Simulation summary

When monoclinic Pb₂ZrTiO₆ (Cm) (-1.5% biaxial strain in the (010) plane) is calculated with HSE06, the computed smallest direct gap is 3.702 eV, the energy relative to the unstrained cell is 4.626 meV/atom and the mean in-plane stress, positive in tension is -3.690 GPa. We ran HLE17 on monoclinic Ba₃Sr₃P₃ICl₂ (Cm) (-1.2% biaxial strain in the (001) plane) and found that its computed smallest direct gap is 2.109 eV. When orthorhombic BaSrMgAs₂ (Cmc2₁) (at 1 GPa) is calculated with HISS+SOC, the computed smallest direct gap is 1.897 eV. We ran BEEF-vdW on rhombohedral Tl₂Ga₂Se₃Te (R3m) (+2.4% biaxial strain in the (0001) plane) (remark: doubtful: the gap is so narrow that the bands may be crossed or inverted) and found that its computed smallest direct gap is 0.272 eV. We ran LDA on tetragonal Cs₂SeF₂Cl₄ (I4/mmm) (+2.25% uniaxial strain along [110], other dimensions held) and found that its computed smallest direct gap is 2.610 eV. We ran PBEsol0 on Ba2ZrPbO6 (Fm-3m) (-1% uniaxial strain along [111]) and found that its computed smallest direct gap is 4.644 eV. We ran PBEsol on rhombohedral Ca₂Ga₄SO₇ (R3m) and found that its computed smallest direct gap is 2.023 eV. We ran HSE06 on hexagonal Al₄SiC₄ (P6₃mc) (+2.25% uniaxial strain along [11-20], other dimensions held) and found that its computed smallest direct gap is 2.669 eV. Measurements on unstrained Al4SiC4 (hexagonal wurtzite-type Al4SiC4, P63mc) find a smallest direct gap of 3.2 eV (phase modulated spectroscopic ellipsometry). We ran HSE06 on orthorhombic Cd₃ZnTe₃S (Pmm2) (-1% uniaxial strain along [001]) and found that its computed smallest direct gap is 1.311 eV, its energy relative to the unstrained cell is 0.274 meV/atom and its uniaxial stress, positive in tension is -0.281 GPa. When CsLiSnBr4Cl2 (C2) (-3% biaxial strain in the (001) plane, other dimensions held) is calculated with SG4, the computed smallest direct gap is 2.352 eV. When monoclinic Tl₃TeBr (C2/m) (-1.5% biaxial strain in the (100) plane) is calculated with LDA, the computed smallest direct gap is 0.779 eV. We ran HSE06 on NaGaSiO4 (I-4) and found that its computed smallest direct gap is 6.288 eV. When rhombohedral CdHg₄S₄Se (R3m) is calculated with HSE06, the computed smallest direct gap is 0.546 eV. We ran HSE06 on rhombohedral CaZnO₂ (R3̄m) and found that its computed smallest direct gap is 4.389 eV. We ran PBEsol0 on orthorhombic SbInO₃ (Pna2₁) and found that its computed smallest direct gap is 4.486 eV. We ran PBEsol on tetragonal Cu₃AgCl₄ (I4̄2m) (+1.6% biaxial strain in the (001) plane) and found that its computed smallest direct gap is 0.364 eV. When rhombohedral InGaZnO₄ (R3m) is calculated with PBEsol+D3(BJ), the computed smallest direct gap is 1.186 eV. Experiment gives InGaZnO4 (R-3m) a band gap of 3.5 eV (single crystal). We ran DD-PBE0 on Mg2SSe (P-4m2) (-2.4% uniaxial strain along [001]) and found that its computed smallest direct gap is 4.400 eV. When wurtzite BeO is calculated with DD-r²SCANH, the computed smallest direct gap is 11.51 eV. When it is measured, the band gap is 10.5 eV (wurtzite, approximate value). We ran DD-r²SCANH+SOC on Mg6HgS6Se (R3m) and found that its computed smallest direct gap is 2.986 eV. When GaAl2P2Sb (Imm2) is calculated with LDA, the computed smallest direct gap is 0.663 eV. We ran HSE06 on cubic RbTcF₆ (Fm3̄m) (+2% biaxial strain in the (110) plane) (remark: doubtful) and found that its computed smallest direct gap is 2.145 eV. We ran N12-SX on trigonal ordered Ge₀.₇₅Si₀.₂₅ (P3m1) (+2% biaxial strain in the (0001) plane, other dimensions held) and found that its computed smallest direct gap is 0.481 eV. We ran GW (G0W0 from HSE06) on rhombohedral In₂Ga₂AlAs₅ (R3m) and found that its computed smallest direct gap is 1.072 eV.